Simulation summary

When ordered GaAs0.75Sb0.25 [Pmm2, No. 25] is calculated with r2SCAN meta-GGA (remark: without LO-TO splitting), the top optical phonon is 266 cm-1.
When BaPO3 [P21/c] (-1.5% uniaxial strain along [100]) is calculated with DFT (PBE), the hole mass (harmonic mean over directions) is 3.247 m_e, the energy relative to the unstrained cell is 0.469 meV/atom and the uniaxial stress, positive in tension is -0.546 GPa.
We ran r2SCAN meta-GGA on monoclinic BaBiO3 [C2/m, No. 12] (-1% uniaxial strain along [010]) and found that its energy relative to the unstrained cell is 0.773 meV/atom and its uniaxial stress, positive in tension is -1.487 GPa.
When MgGeO3 [C2/m, No. 12] is calculated with DFT (PBEsol), the lattice constant a is 12.63 Å, the lattice constant b is 3.037 Å, the lattice constant c is 5.796 Å, the density is 4.425 g/cm³, the mean distance to the nearest neighbour is 1.805 Å and the β of the conventional cell is 101.9 °. When MgGeO3 (ilmenite, R-3) is measured, the density is 4.97 g/cm³.
We ran rev-vdW-DF2 on a two-dimensional crystal of AlN and found that its lowest optical phonon at the zone centre (negative if imaginary) is 420.6 cm⁻¹.
We ran rSCAN on rutile SnO2 and found that its mean electron mass is 0.19 m_e. Measurements on it find an electron mass of 0.24 m_e (rutile).
We ran optB88-vdW on tetragonal BaTiO3 and found that its volume is 13.4 Å³/atom. Experimentally, it has a volume of 12.86 Å³/atom (diffraction).
We ran r²SCAN+rVV10 on 2H-MoTe2 [P63/mmc] (remark: doubtful: it includes the strain energy of another functional's geometry) and found that its energy of formation is -0.30 eV/atom. In the lab, MoTe2 (P21/m) shows a formation enthalpy of -84 kJ/mol (powder, 298.15 K, quoted from O'Hare and Hope).
When TaNbC2 [P4/mmm] (-1.5% biaxial strain in the (110) plane) is calculated with DFT (PBEsol), the density of states within about 0.2 eV of the Fermi level is 0.325 states/eV per atom, the mean Fermi velocity is 8.801 10⁵ m/s, the energy relative to the unstrained cell is 14.55 meV/atom and the mean in-plane stress, positive in tension is -13.98 GPa.
When Cs2AuMnF6 [Fm-3m, No. 225] is calculated with PBE+U, the largest spin moment on one atom is 4.350 μB.
When ordered Ta0.5Nb0.5N [P-6m2, No. 187] (-2% biaxial strain in the (0001) plane) is calculated with DFT (PBE), the lattice constant a is 2.913 Å, the lattice constant c is 5.651 Å, the density is 12.07 g/cm³, the mean distance to the nearest neighbour is 2.196 Å, the shortest distance from Ta to its first shell of neighbours is 2.196 Å and the longest distance from Ta to its first shell of neighbours is 2.196 Å.
We ran DFT (PBE) on NbZrSnS6 [P3m1, No. 156] and found that its calculated band gap is 0.00 eV.
When CaMnTe2 [C2/m, No. 12] is calculated with DFT (PBE), the shortest distance from Mn to its first shell of neighbours is 2.937 Å and the longest distance from Mn to its first shell of neighbours is 2.964 Å.
We ran DFT (PBEsol) on Ga4Al2P5As [Pmm2, No. 25] (-0.5% uniaxial strain along [010]) and found that its hole mass (harmonic mean over directions) is 0.232 m_e, its energy relative to the unstrained cell is 0.209 meV/atom and its uniaxial stress, positive in tension is -0.652 GPa.
We ran WC on Sc2GaP3 [P-6m2, No. 187] and found that its density of states within about 0.2 eV of the Fermi level is 0.238 states/eV per atom.
When C15 Au2Bi is calculated with r2SCAN meta-GGA, the bulk modulus is 111 GPa.